[PBE+U] FeO₃Zr [R3̄]: magnetic moment = 0.0 Bohr magnetons per atom
[SevenNet-l3i5 (machine-learned potential)] CN₂Nb₂V [I4mm] (remark: without LO-TO splitting): highest-frequency Γ mode without LO–TO splitting = 664 cm-1
[rev-vdW-DF2] PbO [P4/nmm], on the lattice of SnO: ω_max(Γ) of the simulation cell = 473.1 cm-1
[DFT-PBEsol] BiSbSeTe2, sheet: unit-cell parameter a = 4.201 angstrom, unit-cell parameter b = 7.296 angstrom, avg. NN distance r_NN = 2.978 angstrom, geometric thickness (center to center of the outermost atoms) = 7.154 angstrom
[revPBE] B2 NiAl [Pm-3m], -1% biaxial strain in the (001) plane: DOS near E_F (about ±0.2 eV) = 0.429 states/eV per atom, average band velocity magnitude at E_F = 7.135 10⁵ m/s
[DFT-r2SCAN] GeO₈SiZn₄ [P3m1]: electron band mass = 0.31 m₀
[DFT-PBEsol] mercury(II) sulfate [Pmn2₁]: theoretical density = 6.393 g/cc, avg. NN distance r_NN = 1.612 angstrom, unit-cell parameter a = 6.565 angstrom, unit-cell parameter b = 4.820 angstrom, length of lattice vector c = 4.870 angstrom, avg. NN distance at the Hg site (6 neighbors) = 2.442 angstrom; vs observed: density = 6.47 g/cm³ (orthorhombic, 298 K), a = 6.572, b = 4.778, c = 4.812 Å (diffraction, on the paper's own axes)
[DFT-PBEsol] Rb2PtI6 [Fm-3m], -1.5% biaxial strain in the (001) plane: ΔE vs. the undeformed cell = 1.026 meV/atom, mean in-plane stress σ_∥ (positive = tensile) = -0.297 GPa
[DFT (LDA)] B₂FeNi [Pmn2₁], ε_biax = -2% in the (001) plane: volume = 7 Å³ per atom
[DFT-PBEsol] ZrTaCu2 [P4mm], +2% biaxial strain in the (001) plane: unit-cell parameter a = 4.543 angstrom, length of lattice vector c = 9.169 angstrom, theoretical density = 10.51 g/cc, avg. NN distance r_NN = 2.698 angstrom, minimum distance from Cu to its nearest neighbors = 2.644 angstrom, maximum first-shell bond length around copper = 3.342 angstrom
[rev-vdW-DF2] LuMg₂O₆Ta [P4/mmm]: calculated band gap = 0.0 eV
[PBE+D3(BJ)] indium monobismuthide [P4/nmm], +2.4% uniaxial deformation along [001]: DOS near E_F (about ±0.2 eV) = 0.267 states/eV per atom, average band velocity magnitude at E_F = 6.670 10⁵ m/s, ΔE vs. the undeformed cell = 1.488 meV/atom, uniaxial stress σ (positive in tension) = 0.593 GPa
[DFT-PBEsol] ordered Cd₀.₅Zn₀.₅S [P3m1] (remark: doubtful): static ε_r = 10
[DFT (LDA)] O₆Sc₂SiZn [P2₁/c], under +0.75% shear between [100] and [010]: electron band mass = 2.10 m₀
[GW (G0W0 from PBE)] AgLaO₂ [P6₃/mmc], under 20 GPa pressure: calculated band gap = 4.3 eV
[DFT-PBEsol] Ga7AlP6Sb2 [Pm], -3% biaxial strain in the (001) plane: ΔE vs. the undeformed cell = 18.16 meV/atom, mean in-plane stress σ_∥ (positive = tensile) = -4.429 GPa
[SCC-DFTB (tight binding)] hexagonal diamond elemental silicon, ε_biax = +4.5% in the (0001) plane: calculated minimum direct energy gap = 0.484 eV; vs observed: unstrained Si (phase not stated): smallest direct gap = 3.4 eV (4.2 K, at Γ point)
[rev-vdW-DF2] Br₂ClCsSc [P4/mmm], ε_biax = +0.75% in the (110) plane: DOS near E_F (about ±0.2 eV) = 0.588 states/eV per atom, ΔE vs. the undeformed cell = 0.437 meV/atom, mean in-plane stress σ_∥ (positive = tensile) = 0.442 GPa
[DFT-PBEsol] ordered PbTe₀.₂₅Se₀.₇₅ [Pm3̄m], -3.6% [111] uniaxial strain, lateral dimensions fixed: avg. NN distance r_NN = 3.054 angstrom, minimum distance from Pb to its nearest neighbors = 3.054 angstrom, maximum first-shell bond length around lead = 3.054 angstrom
[SevenNet-0 (machine-learned potential)] Al₂BiLuO₆ [P4/mmm]: wavenumber of the lowest-lying optical phonon at the Brillouin zone centre (negative if imaginary) = -155.8 cm-1
[MACE-MPA-0 (machine-learned potential)] WO3 [P4/nmm]: volume = 14 Å³ per atom; vs observed: volume = 13.83 Å³/atom (diffraction)
[DFT-PBE] ordered Hf₀.₄Zr₀.₆N [R3̄m]: DOS near E_F (about ±0.2 eV) = 0.340 states/eV per atom
[DFT-PBEsol] GePt₂Ru₂Si₃ [Pm], ε_biax = -3% in the (001) plane: DOS near E_F (about ±0.2 eV) = 0.091 states/eV per atom, ΔE vs. the undeformed cell = 26.94 meV/atom, mean in-plane stress σ_∥ (positive = tensile) = -10.56 GPa
[vdW-DF-cx] GaIn₃SSe₃ [P3m1], ε_biax = +2.4% in the (0001) plane: ΔE vs. the undeformed cell = 7.235 meV/atom, mean in-plane stress σ_∥ (positive = tensile) = 1.650 GPa